BaSr2Hf3O9 (space group P4/mmm) was studied in optB88-vdW, where its theoretical VBM–CBM gap equals 3.68 eV. SbBN2 (space group R3) was studied in DFT (LDA), where its theoretical VBM–CBM gap equals 2.26 eV. Co3RhFe4 (space group P4/mmm) (at p = 6 GPa) was studied in optB86b-vdW, where its theoretical VBM–CBM gap equals 0.00 eV. Within revPBE+D3(BJ), In4Te2SeS (space group P3m1) is found to have a theoretical VBM–CBM gap of 0.17 eV. Within DFT-PBEsol, ordered InSb0.5As0.5 (space group Pmm2) is found to have a theoretical VBM–CBM gap of 0.00 eV. Experimentally, InSb0.5As0.5 (alloy, zinc blende, F-43m) has a band gap of 0.11 eV (film, 5 K, magneto-infrared transmission). Within DFT (r2SCAN), SnPbBr2I2 (space group Pm) (ε_biax = +2.4% in the (001) plane) is found to have a theoretical VBM–CBM gap of 2.04 eV. Within DFT (LDA), h-boron nitride (space group P6_3/mmc) ([1-100] axis strained uniaxially by +1.2%) is found to have a theoretical VBM–CBM gap of 3.34 eV. In the lab, unstrained BN (hexagonal, P63/mmc) shows a band gap of 6.5 eV (approximate). Within hybrid DFT (HSE06), MoWO5 (space group C2/m) (ordering with C2/m symmetry, 86% of pairs unlike) is found to have a theoretical VBM–CBM gap of 0.00 eV. Within HSEsol, ordered Mg0.5Zn0.5O (space group P3m1) is found to have a theoretical VBM–CBM gap of 3.40 eV. In experiments on Mg0.5Zn0.5O (alloy, P63mc), the band gap is 4.5 eV (film). Within HSE06@PBE, gamma-diindium triselenide is found to have a theoretical VBM–CBM gap of 1.82 eV. Measurements on it find a band gap of 1.81 eV (γ). An isolated sheet of ordered WS1.5Se0.5 was studied in AM05, where its theoretical VBM–CBM gap equals 1.89 eV. Within r2SCAN+rVV10, Pb3SeO6 (space group P2_1/m) is found to have a theoretical VBM–CBM gap of 2.43 eV. Within GW (G0W0 from PBEsol), wurtzite Si0.5Ge0.5 is found to have a theoretical VBM–CBM gap of 0.86 eV. As measured, Si0.5Ge0.5 (alloy, amorphous) has an optical gap of 1.45 eV (film, hydrogenated a-Si,Ge:H, about 50 at.% Ge, glow discharge, Tauc plot). Within DFT-PBEsol, Ca2ScNbO6 (space group P4/mmm) is found to have a theoretical VBM–CBM gap of 1.37 eV. Within DFT-PBEsol, Zn2CdO3 (space group I-4m2) (ε_biax = -0.75% in the (001) plane) (remark: doubtful: the gap is so narrow that the bands may be crossed or inverted) is found to have a theoretical VBM–CBM gap of 0.05 eV. Within PBE+D3(BJ), AlB6N7 (space group Fmm2) (at p = 1 GPa) is found to have a theoretical VBM–CBM gap of 3.04 eV.